Simulation summary

NpB12 in Fm-3m, (001) surface, 11.1 Å film
functional: r²SCAN
magnetic moment: 0.29 μB per atom

alpha-ThSi2-type lanthanum digermanide in #141, As incorporated on the Ge sublattice (As(Ge)), 1 out of 20
functional: r²SCAN+SOC
mean density of states in a window of roughly ±0.4 eV centred on EF: 0.433 states/eV per atom

Fr2CdTe2 in #72, S incorporated on the Te sublattice (S(Te)), 1 out of 12
functional: DD-r²SCANH
calculated widest band gap in the vicinity of the Fermi level: 3.023 eV
calculated E_LUMO − E_HOMO: 3.023 eV

Cr2TaNbF12 in I4/mmm
functional: PET-OMat-S (machine-learned potential)
remark: doubtful: it relaxed to a cell whose proportions differ from the given one's by over 8%
V/N: 19.1 Å^3/atom

BaLa2SnO6 in #14
functional: HSE
smallest interatomic separation: 2.036 Å

orthorhombic molybdenum monoboride, Au incorporated on the Mo sublattice (Au(Mo)), Au doping level: 12.5%
functional: r²SCAN+SOC
mean density of states in a window of roughly ±0.4 eV centred on EF: 0.408 states/eV per atom

PtTe in #166, As incorporated on the Te sublattice (As(Te)), 1 out of 14
functional: SG4
remark: doubtful: it includes the strain energy of another functional's geometry
substitution energy E_sub: 0.43 eV

Nb4GeC2Sb in #187, (11-20) surface, slab thickness = 6.5 Å
functional: HSE
remark: doubtful
mean density of states in a window of roughly ±0.2 eV centred on EF: 0.401 states/eV per atom

ZnTe in F-43m, C substituting for Zn, 1 in 16
functional: r²SCAN+D3(BJ)-ATM
substitution energy E_sub: 5.74 eV

Rb2NaP in #194
functional: PBEsol+D3
calculated energy band gap: 0.24 eV

HfIrCu4 in #216, neutral H interstitial defect (H(i)), periodic cell with 24 atoms
functional: r²SCAN
mean density of states in a window of roughly ±0.4 eV centred on EF: 0.526 states/eV per atom

Zr2VAl3 in #166
functional: GGA-PBEsol
mean density of states in a window of roughly ±0.4 eV centred on EF: 0.901 states/eV per atom

WIrRh, (010) surface slab, ~9 Å thick, indexed on the ordered crystal's axes, outermost Ir replaced by Ni
functional: r²SCAN
E_vac − EF: 4.82 eV

In2ZrCl6 in #12
functional: SOGGA
conduction-band effective mass: 0.87 m₀

BaSrBi4S12 in #12
functional: r²SCAN+SOC
remark: doubtful: it includes the strain energy of another functional's geometry
formation energy from the elements: -0.35 eV per atom

ZrTiSn2Se8 in P3m1, neutral Sn vacancy (site 2 of 2), 48-atom cell
functional: LDA
remark: doubtful: the moment doesn't fit the electron count, so bands are partly filled on this k-mesh
M_tot per cell: 1.706 μ_B
max. atomic spin moment ms: 0.141 μ_B

La6Ir2CoAu in #146
functional: GGA-PBEsol
mean density of states in a window of roughly ±0.4 eV centred on EF: 0.791 states/eV per atom

Ta4In in #87, (001) surface, slab thickness = 6.9 Å
functional: HSE
calculated energy band gap: 0.00 eV

PdTl2Br2Cl4 in I4/mmm, (101) surface, 11.3 Å film
functional: r²SCAN+rVV10
E_vac − E_CBM: 5.82 eV

Na4MgSi2Se6 in #5, neutral vacant Na site (Va(Na)) (site 3 of 4), periodic cell with 26 atoms
functional: HSE
calculated widest band gap in the vicinity of the Fermi level: 3.612 eV
calculated E_LUMO − E_HOMO: 0.000 eV
experimental value: undoped Na4MgSi2Se6 (C2): band gap 2.85 eV (UV-vis-NIR diffuse reflectance)

Zr2AlC in #166, (11-20) surface, slab thickness = 4.9 Å
functional: r²SCAN+SOC
E_vac − EF: 3.46 eV

YSc4N5 in C2/m
functional: GGA-PBEsol
VRH shear modulus G: 153.1 GPa
E_Hill: 366.8 GPa
Poisson's ratio νH in the Hill approximation: 0.198
aggregate compressional wave velocity VP: 9.228 km/s
shear sound speed (polycrystalline): 5.663 km/s
elastic-constant Debye temperature TD: 817.8 K

HgMgTe2 in R3m, (11-20) surface, 9.2 Å film
functional: HSE06@PBE
E_vac − E_CBM: 3.81 eV

TiTa2NbMo4 in #166
functional: MS-PBEl
mean density of states in a window of roughly ±0.4 eV centred on EF: 0.973 states/eV per atom

ScGaAlN3 in P63mc
functional: GAM
calculated widest band gap in the vicinity of the Fermi level: 3.189 eV
calculated E_LUMO − E_HOMO: 3.189 eV

CsRb3TeSSe4 in #8
functional: MS0
V/N: 37.1 Å^3/atom

Ti2Ta2Nb2C3 in #12, (001) surface, slab thickness = 21.7 Å
functional: GGA-PBEsol
E_vac − EF: 4.53 eV

Pb5S2I6 in #12
functional: rVV10
V/N: 36.8 Å^3/atom
experimental value: volume 35.26 Å³/atom (diffraction)

AgSbGa2S5, sheet
functional: GGA-PBEsol
remark: doubtful
E_vac − EF: 3.99 eV

Hf5NbPd4Al6 in #38
functional: GGA-PBEsol
remark: doubtful: the cell and its end members may not have kept one structure
mixing enthalpy with respect to P-62m Hf3Pd2Al3 and P-62m Nb3Pd2Al3: 4.958 meV per atom

LuCd, (110) surface slab, around 13 Å in thickness
functional: HSE
E_vac − EF: 3.92 eV

C40 tantalum digermanide, (0001) surface, slab thickness = 4.5 Å
functional: r²SCAN
mean density of states in a window of roughly ±0.2 eV centred on EF: 0.540 states/eV per atom